First-principles data

With DFT (PBEsol), we obtain for Ta5W (P4/mmm) a N(E) within ~0.2 eV of E_F of 1.126 states/eV per atom, an unscreened plasma energy averaged over polarisation directions of 7.668 eV, a Drude plasma frequency for light polarized in the basal plane of 8.266 eV, a Drude plasma frequency for light polarized along c of 6.302 eV, a directionally averaged resistivity–mean free path product of 5.307 10⁻¹⁶ Ω m² and an ab-plane ρ × λ of 4.493 10⁻¹⁶ Ω m².
With r2SCAN meta-GGA, we obtain for InRh3Zn2 (P4/mmm) a N(E) within ~0.2 eV of E_F of 0.374 states/eV per atom, an unscreened plasma energy averaged over polarisation directions of 5.856 eV, a Drude plasma frequency for light polarized in the basal plane of 6.095 eV, a Drude plasma frequency for light polarized along c of 5.347 eV, a directionally averaged resistivity–mean free path product of 10.82 10⁻¹⁶ Ω m² and an ab-plane ρ × λ of 9.845 10⁻¹⁶ Ω m².
Calculations on ZrAl3-type Pd3In (I4/mmm) with r²SCAN+SOC yield a N(E) within ~0.2 eV of E_F of 0.302 states/eV per atom.
Calculations on FeRh2Zr3 (P4/mmm) with PBEsol+SOC yield a N(E) within ~0.2 eV of E_F of 0.878 states/eV per atom, a largest local spin magnetic moment μ_spin of 1.011 Bohr magnetons and a largest single-atom μ_orb (magnitude) of 0.027 Bohr magnetons.
With HSE03, we obtain for Cr7Ta (I4/mmm) a N(E) within ~0.2 eV of E_F of 0.470 states/eV per atom.
With mBEEF, we obtain for V2PdN (P63/mmc) a N(E) within ~0.2 eV of E_F of 0.623 states/eV per atom.
Calculations on BeHgPb2As4 (I-42m) with r2SCAN meta-GGA yield a N(E) within ~0.2 eV of E_F of 0.105 states/eV per atom.
With HSE06 hybrid DFT, we obtain for MoNTi (P4/nmm) a N(E) within ~0.2 eV of E_F of 0.381 states/eV per atom, an arithmetic mean of the Voigt and Reuss shear moduli of 151.1 GPa, an isotropic Young's modulus in the Voigt–Reuss–Hill (VRH) scheme of 383.2 GPa, a c11 of 501.9 GPa, a c12 of 88.83 GPa and a c13 of 201.1 GPa.
With r2SCAN meta-GGA, we obtain for In (I4/mmm) (uniaxial strain ∥ [001]: -2%) a N(E) within ~0.2 eV of E_F of 0.421 states/eV per atom, an average Fermi velocity of 15.68 10⁵ m/s, an unscreened plasma energy averaged over polarisation directions of 10.76 eV, a Drude plasma frequency for light polarized in the basal plane of 10.65 eV, a Drude plasma frequency for light polarized along c of 10.98 eV and a directionally averaged resistivity–mean free path product of 7.014 10⁻¹⁶ Ω m². In experiments on unstrained In (I4/mmm), the plasma energy is 10.9 eV (unrestricted Drude plus two-Lorentz fit).
Calculations on ordered NiAl0.5Ga0.5 (P4/mmm) (at the lattice parameters of Pd2AlGa) with r2SCAN meta-GGA yield a N(E) within ~0.2 eV of E_F of 0.500 states/eV per atom, an average Fermi velocity of 6.141 10⁵ m/s and a largest local spin magnetic moment μ_spin of 0.000 Bohr magnetons.
Calculations on AlRu3Ti2 (P4/mmm) with MS-B86bl yield a N(E) within ~0.2 eV of E_F of 0.435 states/eV per atom.
With HISS, we obtain for IrMo3Zr2 (R-3m) a N(E) within ~0.2 eV of E_F of 0.577 states/eV per atom.
With HSE06 hybrid DFT, we obtain for ordered Mo0.5W0.5Au4 (Cmmm) a N(E) within ~0.2 eV of E_F of 0.380 states/eV per atom.
With r2SCAN meta-GGA, we obtain for TiMoAl2 (Imm2) a N(E) within ~0.2 eV of E_F of 0.658 states/eV per atom, an average Fermi velocity of 2.784 10⁵ m/s, an unscreened plasma energy averaged over polarisation directions of 3.322 eV and a directionally averaged resistivity–mean free path product of 17.14 10⁻¹⁶ Ω m².
Calculations on MoN3NbZr (P3m1) with HSE12s yield a N(E) within ~0.2 eV of E_F of 0.455 states/eV per atom.
Calculations on CaPd3Sc2 (P4/mmm) (at the lattice parameters of CaSc2Ni3) with DFT-LDA yield a N(E) within ~0.2 eV of E_F of 0.534 states/eV per atom.
Calculations on NiPtRuTa (Pmmm) with WC yield a N(E) within ~0.2 eV of E_F of 0.785 states/eV per atom and an average Fermi velocity of 2.798 10⁵ m/s.
With LDA (VWN), we obtain for AgSiZr (P-6m2) a N(E) within ~0.2 eV of E_F of 0.527 states/eV per atom and an average Fermi velocity of 2.785 10⁵ m/s.
With DFT (PBEsol), we obtain for CoIn3Ni2 (Cmmm) a N(E) within ~0.2 eV of E_F of 0.615 states/eV per atom, an arithmetic mean of the Voigt and Reuss shear moduli of 60.13 GPa, an isotropic Young's modulus in the Voigt–Reuss–Hill (VRH) scheme of 155.1 GPa, an unscreened plasma energy averaged over polarisation directions of 4.466 eV, a directionally averaged resistivity–mean free path product of 12.73 10⁻¹⁶ Ω m² and a Poisson's ratio (Voigt–Reuss–Hill average) of 0.290.
With DFT (PBEsol), we obtain for BN3Zr4 (Pm-3m) a N(E) within ~0.2 eV of E_F of 0.323 states/eV per atom.
With HSE06 hybrid DFT, we obtain for HfNi4Si4Ta (Cmmm) (under an applied pressure of 15 GPa) a N(E) within ~0.2 eV of E_F of 0.326 states/eV per atom.
With MS-PBEl, we obtain for In3AuBi4 (I-42m) a N(E) within ~0.2 eV of E_F of 0.515 states/eV per atom.
Calculations on TaWMo2 (Cmmm) with HISS yield a N(E) within ~0.2 eV of E_F of 0.330 states/eV per atom and an average Fermi velocity of 7.476 10⁵ m/s.
Calculations on AlIn2Ir3 (P4/mmm) ((001) plane strained biaxially by +3.6%, remaining dimensions unchanged) with DFT (PBEsol) yield a N(E) within ~0.2 eV of E_F of 0.348 states/eV per atom, a strain energy of 52.45 meV/atom and a mean biaxial stress (tension positive) of 13.78 GPa.
With DFT (PBEsol), we obtain for TaV2W3 (Amm2) a N(E) within ~0.2 eV of E_F of 0.815 states/eV per atom, an arithmetic mean of the Voigt and Reuss shear moduli of 80.95 GPa, an isotropic Young's modulus in the Voigt–Reuss–Hill (VRH) scheme of 219.7 GPa, an unscreened plasma energy averaged over polarisation directions of 6.729 eV, a directionally averaged resistivity–mean free path product of 6.799 10⁻¹⁶ Ω m² and a Poisson's ratio (Voigt–Reuss–Hill average) of 0.357.
With MVS, we obtain for V5Cu (Cmmm) a N(E) within ~0.2 eV of E_F of 1.020 states/eV per atom.
Calculations on rocksalt HfN (Fm-3m) (under +5.4% shear between [110] and [001]) with r2SCAN meta-GGA yield a N(E) within ~0.2 eV of E_F of 0.285 states/eV per atom, an average Fermi velocity of 11.16 10⁵ m/s, an unscreened plasma energy averaged over polarisation directions of 9.199 eV, a directionally averaged resistivity–mean free path product of 6.823 10⁻¹⁶ Ω m² and a shear stress component of 6.567 GPa. In experiments on HfN (Fm-3m), the plasma energy is 8.09 eV (film, 295 K, Drude-Lorentz fit to published optical spectra).
Calculations on AgIn4Ni (P4/mmm) with DFT-LDA yield a N(E) within ~0.2 eV of E_F of 0.349 states/eV per atom.
With r²SCAN+rVV10, we obtain for Ga2LaPt2Sc (P-3m1) a N(E) within ~0.2 eV of E_F of 0.585 states/eV per atom.
Calculations on CoRhTaZn (I-4m2) (under an applied pressure of 20 GPa) with r²SCAN-L yield a N(E) within ~0.2 eV of E_F of 0.348 states/eV per atom and an average Fermi velocity of 5.456 10⁵ m/s.
With revTPSS, we obtain for LaPtSb (P3m1) a N(E) within ~0.2 eV of E_F of 0.449 states/eV per atom and an average Fermi velocity of 3.895 10⁵ m/s.
Calculations on ZrTiTa2Mo6 (Amm2) with optB86b-vdW yield a N(E) within ~0.2 eV of E_F of 0.871 states/eV per atom.